Computed values

compound	symmetry	system	theory	remark	result	measured
InTe	Fm-3m	(0 0 1) facet, 15.7 Å slab	PBE	-	DOS within ~0.2 eV of EF 0.482 states/eV per atom	-
Li3Ga2	R-3m	-	PBEsol	-	DOS within ~0.2 eV of EF 0.188 states/eV per atom	-
TiSi	-	(010) film, approximately 10 Å thick	PBE	-	DOS within ~0.2 eV of EF 0.691 states/eV per atom	-
ordered PtSe1.5Te0.5	P3m1	sheet, 1L	PBE+D3(BJ)	doubtful	DOS within ~0.2 eV of EF 0.229 states/eV per atom	-
NbMo2	P-3m1	(0001) facet, 11.2 Å slab	rVV10	-	DOS within ~0.2 eV of EF 0.907 states/eV per atom	-
Fe3Ge	Pm-3m	-	LDA	-	DOS within ~0.2 eV of EF 0.791 states/eV per atom; spin polarization near EF -53.44 %; highest spin moment of any atom 2.245 μ_B	ordered moment = 2.2 μB (for Fe, magnetization and Mossbauer spectroscopy)
Ag	-	-	rVV10	-	DOS within ~0.2 eV of EF 0.261 states/eV per atom; average band velocity magnitude at EF 14.28 10⁵ m/s	-
In	-	(110) film, thickness ≈ 13 Å, Ta substituted for the outermost In	r2SCAN	-	DOS within ~0.2 eV of EF 1.644 states/eV per atom	-
kotulskite (PdTe)	P63/mmc	-	WC	-	DOS within ~0.2 eV of EF 0.498 states/eV per atom	-
MnBi2P2I2	R-3m	sheet, 1L	rev-vdW-DF2	doubtful	DOS within ~0.2 eV of EF 0.139 states/eV per atom; spin polarization near EF -13.92 %	-
WMoSi4	I41/amd	(001) surface, 3.9 Å film	PBEsol	-	DOS within ~0.2 eV of EF 1.126 states/eV per atom	-
TiFe	-	(110) film, thickness ≈ 12 Å, Cr substituted for the outermost Fe	AM05	-	DOS within ~0.2 eV of EF 0.802 states/eV per atom	-
o-ZrRuP	-	(0 0 1) facet, 10.9 Å slab	PBEsol	-	DOS within ~0.2 eV of EF 0.769 states/eV per atom	-
Ni2Cu3	-	(001) film, about 13 Å thick ({110} on the underlying cubic axes), with Ir for the outermost Ni	PBE	-	DOS within ~0.2 eV of EF 1.006 states/eV per atom	-
CoTe2	Pnnm	(0 1 0) facet, 15.5 Å slab	r2SCAN	-	DOS within ~0.2 eV of EF 0.471 states/eV per atom	-
Mn	Fm-3m	(111) surface, 14.0 Å film	LDA	doubtful	DOS within ~0.2 eV of EF 1.262 states/eV per atom	-
Ba2ScCAs	P-6m2	(11-20) facet, 4.2 Å slab	PBE	-	DOS within ~0.2 eV of EF 0.733 states/eV per atom	-
ordered Hf0.5Zr0.5N	P-6m2	(11-20) facet, 6.3 Å slab	PBE	-	DOS within ~0.2 eV of EF 0.561 states/eV per atom	-
ordered Ta0.5Nb0.5N	P-6m2	-	r2SCAN	doubtful	DOS within ~0.2 eV of EF 0.046 states/eV per atom	-
CaBi2	Cmcm	-	optB88-vdW	-	DOS within ~0.2 eV of EF 0.380 states/eV per atom	-
MnP-type NiSi	Pnma	(100) surface, 10.2 Å film	PBE	-	DOS within ~0.2 eV of EF 0.430 states/eV per atom	-
CoFe	R-3m	(10-10) facet, 5.0 Å slab	PBE	-	DOS within ~0.2 eV of EF 1.230 states/eV per atom; spin polarization near EF -73.28 %; highest spin moment of any atom 3.031 μ_B	-
ScAu2In	-	(110) film, about 7 Å thick, with Pd for the outermost Au	AM05	doubtful	DOS within ~0.2 eV of EF 0.569 states/eV per atom	-
ZrTiN	Pmn2_1	(1 0 0) facet, 7.9 Å slab	LDA	-	DOS within ~0.2 eV of EF 0.822 states/eV per atom	-